Computed values

Within r²SCAN+U+rVV10, Fe4 In5 Mn1 O15 in Cmcm, no. 63 is found to have a volume of 11.7 Å³ per atom.

Within r2SCAN, Ru2 Si1 Ti2 in P6_3/mmc, no. 194 is found to have a volume of 14.0 Å³ per atom.

Within r2SCAN, Ag2 O4 Sn1 Sr1 in Pbcm, no. 57 is found to have a volume of 16.5 Å³ per atom.

Within r²SCAN+rVV10, Ga2 Si1 Te5 in Imm2, no. 44 is found to have a volume of 31.3 Å³ per atom.

Within r²SCAN+U, Lu2 Ni1 O4 in Pbca, no. 61 is found to have a volume of 11.7 Å³ per atom.

MgGeP2 in Pna21 was studied in HSE06, where its volume equals 22.1 Å³ per atom.

Measurements on MnTe2 (Pa-3) find a volume of 27.89 Å³/atom (diffraction). Within r²SCAN+rVV10, MnTe2 in P-3m1 is found to have a volume of 26.5 Å³ per atom.

Al1 B1 Be1 Mn1 O6 in P2_1/c, no. 14 was studied in HSE06, where its volume equals 7.8 Å³ per atom.

Se4 Sn3 Sr1 in Pm-3m, no. 221 was studied in r²SCAN+rVV10, where its volume equals 27.8 Å³ per atom.

Within r2SCAN, Co2Zr2TaN5 in P-1 is found to have a volume of 10.8 Å³ per atom.

Measurements on GeSe (Pnma) find a volume of 22.57 Å³/atom (diffraction). Within optB86b-vdW, α-germanium selenide is found to have a volume of 23.2 Å³ per atom.

Fe2AlMoO6 in R3 was studied in r²SCAN+U, where its volume equals 10.2 Å³ per atom.

Al1 Se3 Ti1 in P2_1/m, no. 11 was studied in r²SCAN+rVV10, where its volume equals 23.0 Å³ per atom.

Li2FeF4 in C2 was studied in r²SCAN+U, where its volume equals 11.8 Å³ per atom.

In the lab, BaMg2Sb2 (P-3m1) shows a volume of 31.92 Å³/atom (diffraction). Within r2SCAN, BaMg2Sb2 in P-3m1 is found to have a volume of 32.6 Å³ per atom.

C2 Cr1 Sc1 in P6_3/mmc, no. 194 was studied in r2SCAN, where its volume equals 10.4 Å³ per atom.

I3 Rb1 Sr1 in Cmcm, no. 63 was studied in r2SCAN, where its volume equals 46.1 Å³ per atom.

Within r2SCAN, La1 N5 Sr3 W1 in Pna2_1, no. 33 is found to have a volume of 18.1 Å³ per atom.

LiMn2N3 in Cmc21 was studied in r2SCAN, where its volume equals 10.8 Å³ per atom.

Ba2 Ga1 O3 in P6_3mc, no. 186 was studied in r2SCAN, where its volume equals 18.8 Å³ per atom.

Within r2SCAN, Gd2 Mg1 O4 in P2_1/m, no. 11 is found to have a volume of 13.4 Å³ per atom.

As measured, VFe (Pm-3m) has a volume of 12.32 Å³/atom (diffraction). Within r2SCAN, VFe in Fd-3m is found to have a volume of 12.3 Å³ per atom.

Within r2SCAN, Pt9 Si1 in Cmcm, no. 63 is found to have a volume of 15.5 Å³ per atom.

Within r2SCAN, Th3Mo2Os5 in R-3m is found to have a volume of 19.2 Å³ per atom.

MnGe in P63/mmc (no spin) was studied in r2SCAN, where its volume equals 13.2 Å³ per atom.

Tc5RuSb in P-1 was studied in r2SCAN, where its volume equals 16.7 Å³ per atom.

Cu2 Ni1 S5 W1 in P-42_1m, no. 113 was studied in r²SCAN+rVV10, where its volume equals 20.0 Å³ per atom.

Fe2 Mn2 Si5 V2 in Ibam, no. 72 was studied in r2SCAN, where its volume equals 11.9 Å³ per atom.

Within r2SCAN, In5 Mg3 Ru2 in Cmcm, no. 63 is found to have a volume of 21.9 Å³ per atom.

Sc3 Se4 in I4_132, no. 214 was studied in r²SCAN+rVV10, where its volume equals 22.7 Å³ per atom.

Ga2 N4 Si1 Zn1 in P3m1, no. 156 was studied in r2SCAN, where its volume equals 11.1 Å³ per atom.

Within r2SCAN, Cu1 In5 Sr1 in Cm, no. 8 is found to have a volume of 25.6 Å³ per atom.